Calculated properties

In the lab, B2O3 (amorphous) shows a bulk modulus of 12.1 GPa (293 K). r²SCAN gives α-B2O3 a bulk modulus B_0 of 52 GPa.

r²SCAN+U predicts that orthorhombic HfMnLaO5 [No. 55] has an average volume per atom of 13.2 Å3/atom.

r²SCAN predicts that the (221) face of cubic BiNb6Sb [No. 200] has a vacuum work function of 3.78 eV.

r²SCAN+rVV10 gives orthorhombic SnMgSe [No. 63] an average volume per atom of 23.4 Å3/atom.

r²SCAN predicts that orthorhombic Zn3Mn4Hf2C3 [No. 63] has a maximum local magnetic moment of 2.63 Bohr magnetons, a spontaneous magnetization of 0.00 T, a Fermi-level spin polarization magnitude of 0.00 % and an E(lowest non-FM order) − E(FM) of -45 meV per magnetic atom.

r²SCAN gives orthorhombic AlIrMn2 [No. 62] a volumetric mass density of 9.87 g/cm^3, an energy above the lowest-energy combination of other phases of -9 meV/atom, a cohesive energy of the solid of 4.86 eV per atom and a Fermi-level density of states of 0.47 per eV per atom.

r²SCAN+rVV10 predicts that BiIrSbO7 [P-1] has a volumetric mass density of 8.79 g/cm^3 and a cohesive energy of the solid of 4.43 eV per atom.

r²SCAN gives cubic MnLiK2H6 [No. 225] an E_f of -0.24 eV per atom.

r²SCAN+U gives Ba2Co2O5 [Pnma] an E_f of -2.05 eV per atom.

r²SCAN+rVV10 predicts that tetragonal Mo3PN4 [No. 112] has a volumetric mass density of 7.02 g/cm^3, an energy above the lowest-energy combination of other phases of 413 meV/atom, a cohesive energy of the solid of 5.31 eV per atom and a Fermi-level density of states of 0.22 per eV per atom.

r²SCAN gives tetragonal ZnHfSr2 [No. 129] an average volume per atom of 36.0 Å3/atom.

HSE06+D3 predicts that monoclinic AgSbTe3 [No. 12] has a calculated bandgap energy of 0.00 eV.

r²SCAN predicts that orthorhombic HfFe2O5 [No. 63] has a spin-spiral energy gain over the lowest collinear state of 0.0 meV per magnetic atom, a spin-spiral rotation angle per unit length of 0 ° per nm and an angle away from parallel or antiparallel alignment for the spiral's nearest rotating spins of 0.00 degrees.

HSE gives TiIBr [P3m1] a calculated smallest direct band-gap energy E_g,dir of 2.69 eV and a calculated E_g (with SOC) of 2.46 eV.

r²SCAN predicts that orthorhombic GaCr6MgLiC3 [No. 40] has a calculated bandgap energy of 0.00 eV.

r²SCAN predicts that tetragonal Bi2MnZr4 [No. 140] has a maximum local magnetic moment of 2.65 Bohr magnetons, a spontaneous magnetization of 0.00 T, a Fermi-level spin polarization magnitude of 0.00 % and an E(lowest non-FM order) − E(FM) of -25 meV per magnetic atom.

r²SCAN+rVV10 predicts that triclinic SbS2F6 [No. 2] has a volumetric mass density of 3.74 g/cm^3, an energy above the lowest-energy combination of other phases of -8 meV/atom and a cohesive energy of the solid of 3.47 eV per atom.

r²SCAN gives Hf3TiN2 [Amm2] a calculated bandgap energy of 0.00 eV.

r²SCAN gives monoclinic NbGdSiN4 [No. 14] a volumetric mass density of 6.14 g/cm^3, an energy above the lowest-energy combination of other phases of -12 meV/atom and a cohesive energy of the solid of 6.34 eV per atom.

HSE gives orthorhombic VCu2O5 [No. 58] a calculated smallest direct band-gap energy E_g,dir of 2.00 eV and a volumetric mass density of 4.00 g/cm^3.

r²SCAN gives orthorhombic PdHf5Ca [No. 51] an E_f of -0.17 eV per atom.

r²SCAN gives tetragonal Y4Ge [No. 114] a volumetric mass density of 4.76 g/cm^3, an energy above the lowest-energy combination of other phases of 144 meV/atom, a cohesive energy of the solid of 4.42 eV per atom and a Fermi-level density of states of 0.41 per eV per atom.

PBEsol+DMFT at 600 K with a fixed double counting, paramagnetic predicts that tetragonal Os2RuO6 [No. 136] (double counting: fixed, bands: pbesol, kelvin: 600) has a band gap of the paramagnetic state from DMFT of 0.0 eV, a ratio of the DMFT effective mass to the band mass of 1.08, a Sommerfeld coefficient γ per formula unit from DMFT of 16.6 mJ/(mol K²), a largest long-lived local moment along one axis in paramagnetic DMFT of 0.27 Bohr magnetons and a highest DMFT-calculated instantaneous local moment along the quantization axis of 1.44 Bohr magnetons.

Experimentally, FeKO2 (Pbca) has an ordered moment of 3.91 μB (for Fe, neutron powder diffraction). HSE predicts that tetragonal FeKO2 [No. 122] has a maximum local magnetic moment of 3.72 Bohr magnetons, a spontaneous magnetization of 0.00 T and an E(lowest non-FM order) − E(FM) of -305 meV per magnetic atom.